Compound  Symmetry  Case  experiment  Theory  Remark  Result
GaAl5P3Sb3  Cm  -2% uniaxial strain along [010]  -  LDA  -  longest distance from P to its first shell of neighbours 2.458 Å; mean transverse strain 0.524 %
cubic InB$_3$As$_4$  No. 215  -  -  HSE06  -  calculated smallest direct gap 0.651 eV
orthorhombic Ga$_2$InP$_3$  No. 44  -  -  PET-OMat-S (machine-learned potential)  -  shear modulus (Hill average) 40.46 GPa; Young's modulus (Hill average) 101.6 GPa; Poisson's ratio (Hill average) 0.256; Vickers hardness (empirical estimate) 6.110 GPa; longitudinal speed of sound in a polycrystal 5.386 km/s; transverse speed of sound in a polycrystal 3.085 km/s
tetragonal Mg$_3$Sn$_2$As$_2$O$_2$  No. 139  -  -  PBEsol  without LO-TO splitting  highest zone-center phonon frequency 469 cm⁻¹
NaNbO3  R3c  -0.75% uniaxial strain along [0001]  unstrained NaNbO3 (R3c): volume 11.93 Å³/atom (84 K, diffraction)  vdW-DF2  -  volume 12.8 Å³ per atom
tetragonal Nb$_2$NaCsO$_6$  No. 123  -  -  MACE-MPA-0 (machine-learned potential)  without LO-TO splitting  highest zone-center phonon frequency 783 cm⁻¹
orthorhombic TiW$_2$ZrSi$_4$  No. 25  -  -  PBE  doubtful: it includes the strain energy of another functional's geometry  formation energy -0.23 eV per atom
tetragonal Fe$_2$OSeI$_2$  No. 99  -  -  rev-vdW-DF2  -  formation energy -0.54 eV per atom
bromargyrite (silver monobromide)  -  -  band gap 2.68 eV (0 K, indirect)  HSE03  -  calculated band gap 1.79 eV
monoclinic Ti$_2$Ta$_4$N$_3$  No. 12  -  -  PBEsol  -  mean distance from the Ti site to its 3 nearest neighbours 2.093 Å
orthorhombic B$_3$PAs$_2$  No. 44  -  -  PBEsol  -  volume 12.9 Å³ per atom
ReMoSe4  -  sheet  -  PBEsol  -  lattice constant a 3.188 Å; lattice constant b 5.674 Å; mean distance to the nearest neighbour 2.501 Å; height between the outermost atoms 3.585 Å
Mg3Zn5O8  Cm  -2.25% biaxial strain in the (100) plane, other dimensions held  -  PBEsol  -  calculated band gap 1.52 eV
tetragonal HfPbO$_2$S  No. 123  -  -  PBE  -  lattice constant a 4.127 Å; lattice constant c 5.187 Å; density 8.453 g/cm³; mean distance to the nearest neighbour 2.341 Å
zinc-blende InP  F-43m  -  electron mass 0.077 m_e (at Γ)  GLLB-SC  -  mean electron effective mass 0.07 electron masses
tetragonal perovskite lead(II) titanate  -  ε$_{biax}$ = -1.2% in the (110) plane  -  r2SCAN  -  hole mass (harmonic mean over directions) 0.520 m_e; energy relative to the unstrained cell 2.348 meV/atom; mean in-plane stress, positive in tension -2.409 GPa
niobium(IV) oxide (NbO$_2$)  -  ultrathin sheet  -  PBEsol  -  formation energy -2.37 eV per atom
BN  -  sheet, +0.75% biaxial strain in its plane  -  PBEsol  -  lowest optical phonon at the zone centre (negative if imaginary) 804.4 cm⁻¹
hexagonal ReWS$_2$Se$_2$  No. 187  -  -  revTPSS  -  density of states within about 0.2 eV of the Fermi level 0.386 states/eV per atom
tetragonal AlVLa$_2$O$_6$  No. 123  -  -  MACE-MPA-0 (machine-learned potential)  -  bulk modulus 183 GPa
WMoIrO9  P4mm  -  -  PBE  doubtful: it includes the strain energy of another functional's geometry  formation energy -1.51 eV per atom
hexagonal silicon(IV) oxide (SiO$_2$)  No. 180  -  shear modulus 41.5 GPa (high quartz, high-temperature phase), Young's modulus 99.1 GPa (high quartz, high-temperature phase), Poisson's ratio 0.194 (beta quartz), longitudinal speed of sound 6.964 km/s (β-quartz, single crystal, 1000 K, Hill average from single-crystal constants, resonance), transverse speed of sound 4.015 km/s (β-quartz, single crystal, 1000 K, Hill average from single-crystal constants, resonance)  MACE-MPA-0 (machine-learned potential)  -  shear modulus (Hill average) 35.80 GPa; Young's modulus (Hill average) 98.95 GPa; energy relative to the P3221 structure 3.31 meV/atom; Poisson's ratio (Hill average) 0.382; longitudinal speed of sound in a polycrystal 8.874 km/s; transverse speed of sound in a polycrystal 3.880 km/s
ZrMoN2  P3m1  -  -  PBEsol  -  density of states within about 0.2 eV of the Fermi level 0.525 states/eV per atom
cadmium(II) telluride (CdTe)  -  -  bulk modulus 42.4 GPa (zincblende)  LDA+U  -  bulk modulus 46 GPa